compound	symmetry	case	functional	remark	result	measured
BiInO3	Pnma	-	MACE-MPA-0 (machine-learned potential)	-	volume 14.2 Å³ per atom	volume 13.99 Å³/atom (diffraction)
Rb2Au2SeTe	Amm2	-	LDA	doubtful: it includes the strain energy of another functional's geometry	formation energy -0.58 eV per atom	-
(110) MgHfNiZn surface	F-43m	t_film = 8.9 Å	HSE06	-	work function 4.06 eV	-
(101) scheelite-type ScVO4 surface	I4_1/a	t_film = 4.4 Å	HISS	-	electron affinity 3.39 eV	-